GaBP2 (P-4m2), +1.2% biaxial strain in the (110) plane / DFT-PBEsol / mean atomic volume 15.7 Å³/atom
Al$_3$NP$_2$ (P3m1, trigonal), at 5 gigapascals / DFT (r2SCAN) / mean atomic volume 16.1 Å³/atom
LaInS$_2$ (R3m, rhombohedral) / hybrid DFT (HSE06) / mean atomic volume 29.5 Å³/atom
WSi$_2$ (Fddd, orthorhombic) / hybrid DFT (HSE06) / mean atomic volume 13.3 Å³/atom; vs lab value: WSi2 (I4/mmm): volume = 13.48 Å³/atom (diffraction)
Zr$_2$TiS$_3$H$_3$Br$_3$ (Cm, monoclinic) / r²SCAN+D3(BJ) / mean atomic volume 17.2 Å³/atom
GaAlB2As3P (Pm) / DFT-PBEsol / mean atomic volume 17.4 Å³/atom
ordered Mg$_{0.75}$Zn$_{0.25}$O (P$\bar{6}$m2, hexagonal) / hybrid DFT (HSE06) / mean atomic volume 11.1 Å³/atom
BiIn$_2$SbTe$_6$ (Pm, monoclinic), biaxially strained by -3% in the (001) plane / rVV10 / mean atomic volume 33.0 Å³/atom
TiNbAlC (P6$_3$mc, hexagonal) / DFT-PBEsol / mean atomic volume 13.9 Å³/atom
GaO (Immm) / PET-OMat-S (machine-learned potential) / mean atomic volume 14.1 Å³/atom
Mg2VO4 (C2/m) / MACE-MPA-0 (machine-learned potential) / mean atomic volume 11.9 Å³/atom
TiNb$_2$Mn$_3$ (P4/mmm, tetragonal), +1% uniaxial deformation along [100] / DFT (r2SCAN) / mean atomic volume 13.9 Å³/atom
SrRu2GeAs (I4mm) / GAM / mean atomic volume 19.6 Å³/atom
33R-SiC, biaxially strained by +1.5% in the (0001) plane / PET-OMat-S (machine-learned potential) / mean atomic volume 10.8 Å³/atom; vs lab value: unstrained SiC (P3m1): volume = 10.34 Å³/atom (diffraction)
Nb$_3$Rh (Fm$\bar{3}$m, cubic) / HSEsol / mean atomic volume 16.1 Å³/atom; vs lab value: Nb3Rh (Pm-3n): volume = 16.73 Å³/atom (diffraction)
zinc-blende CdS, +0.5% uniaxial deformation along [001] / Stillinger-Weber (force field) / mean atomic volume 24.9 Å³/atom; vs lab value: unstrained CdS (F-43m): volume = 24.81 Å³/atom (diffraction)
NaInS$_2$ (P3m1, trigonal) / DFT-PBEsol / mean atomic volume 23.0 Å³/atom; vs lab value: NaInS2 (R-3m): volume = 20.76 Å³/atom (diffraction)
MgZn3Te4 (Pm) / MACE-MPA-0 (machine-learned potential) / mean atomic volume 31.1 Å³/atom
In$_3$Ir$_2$Ag (P4/mmm, tetragonal) / DFT (r2SCAN) / mean atomic volume 17.9 Å³/atom
Mg$_2$ZnBe$_3$As$_3$H$_3$ (R3, rhombohedral) / hybrid DFT (HSE06) / mean atomic volume 13.4 Å³/atom
Sn$_3$Pb$_3$Si$_2$ (P3m1, trigonal), biaxially strained by +0.5% in the (0001) plane / hybrid DFT (HSE06) / mean atomic volume 33.3 Å³/atom
VPd (Pmma), +1.5% uniaxial strain along [100] / rev-vdW-DF2 / mean atomic volume 14.1 Å³/atom
TiCo$_4$Ga (F$\bar{4}$3m, cubic) / DFT (r2SCAN) (remark: doubtful) / mean atomic volume 12.3 Å³/atom
MgPdInSn (P3m1, trigonal) / DFT-PBEsol / mean atomic volume 22.5 Å³/atom